Computed values

| crystal | symmetry | case | functional | remark | average volume per atom [A^3/atom] | experiment |
|---|---|---|---|---|---|---|
| HfNbCN | R3m, #160 | - | PBEsol | - | 11 | - |
| cubic perovskite lead hafnium oxide | - | - | SevenNet-l3i5 (machine-learned potential) | - | 14 | PbHfO3 (Pbam): volume = 13.97 Å³/atom (diffraction) |
| 2H-copper(I) gallium oxide | - | biaxially strained by +2% in the (0001) plane | PET-MAD-S 1.6 (machine-learned potential) | - | 11 | unstrained CuGaO2 (R-3m): volume = 11.32 Å³/atom (diffraction) |
| InGaSb2 | P3m1, #156 | - | LDA | - | 31 | - |
| Ca2Si3C | R32, #155 | -2.4% [1-100] uniaxial strain | PBE | - | 18 | - |
| Fe4STe3 | Pmm2, #25 | biaxially strained by -1% in the (100) plane | PET-OMat-S (machine-learned potential) | - | 21 | - |
| BaPbSn2O6 | P4/mmm, #123 | +0.8% [110] uniaxial strain | r2SCAN+rVV10 | - | 14 | - |
| Cs2ZnS2 | Ibam | +4.5% biaxial strain in the (001) plane | PBE | - | 36 | - |
| eta2-AlCu | - | starting from the C2/m structure | MACE-MPA-0 (machine-learned potential) | - | 14 | volume = 14.03 Å³/atom (diffraction) |
| Sc3GaAl2N6 | Cm | - | MACE-MPA-0 (machine-learned potential) | - | 13 | - |
| CrNbN2 | P4/mmm | spins ferromagnetic | PBEsol | - | 10 | - |
| TiGe2O6 | C2, #5 | - | PBEsol | - | 15 | - |
| L11 CoPt | - | - | MEAM (force field) | - | 14 | CoPt (P4/mmm): volume = 13.34 Å³/atom (diffraction) |
| NbWSe4 | P-3m1, #164 | - | GFN1-xTB (tight binding) | - | 18 | - |
| TlO4Cl | F-43m, #216 | - | PBE | - | 20 | volume = 18.36 Å³/atom (diffraction) |
| CdHgSe2 | P3m1, #156 | -1.5% [1-100] uniaxial strain | PBE | - | 30 | - |
| SrTiO3 | R3m | - | PBE+SOC | - | 12 | SrTiO3 (Pm-3m): volume = 11.85 Å³/atom (diffraction) |
| SrBaTi2O6 | Amm2, #38 | - | r²SCAN | - | 12 | - |
| CdZnW2O8 | P2, #3 | - | PBEsol+U | - | 12 | - |
| HfTiN2 | P-6m2 | +1% uniaxial strain along [1-100] | CHGNet 0.3.0 (machine-learned potential) | - | 11 | - |
| MgCdZn2O4 | Pmm2, #25 | biaxially strained by -3% in the (100) plane | LDA | - | 12 | - |
| Ga7P6As | Imm2, #44 | +1% [100] uniaxial strain | PBE | - | 21 | - |
| Al3PAs2 | Cc | - | GFN1-xTB (tight binding) | - | 21 | - |
| TmMg | Pm-3m, #221 | - | PET-OMat-S (machine-learned potential) | - | 26 | volume = 26.35 Å³/atom (diffraction) |
| SnGe4SSe4 | C2/m, #12 | biaxially strained by +0.5% in the (001) plane | PET-OMAD-S (machine-learned potential) | - | 22 | - |
| AuC6 | P6/mmm, #191 | - | r2SCAN+SOC | doubtful: it relaxed to a cell whose proportions differ from the given one's by over 8% | 13 | - |
| AlSb (aluminium antimonide) | Cmcm, #63 | - | PBE | - | 24 | AlSb (F-43m): volume = 28.86 Å³/atom (diffraction) |
| In2TeS | Ima2, #46 | P = 1 GPa | SevenNet-0 (machine-learned potential) | - | 30 | - |
| Zr2WMoS8 | P3m1 | - | GFN1-xTB (tight binding) | doubtful: it relaxed to a cell whose proportions differ from the given one's by over 8% | 19 | - |
| In3AlSb4 | Pmm2, #25 | - | PET-OMAD-S+D3(BJ) (machine-learned potential) | - | 32 | - |
| Ge3Sn3N8 | Cc | - | SevenNet-0 (machine-learned potential) | - | 15 | - |
| FeVS2Se2 | P-6m2, #187 | - | rVV10 | - | 19 | - |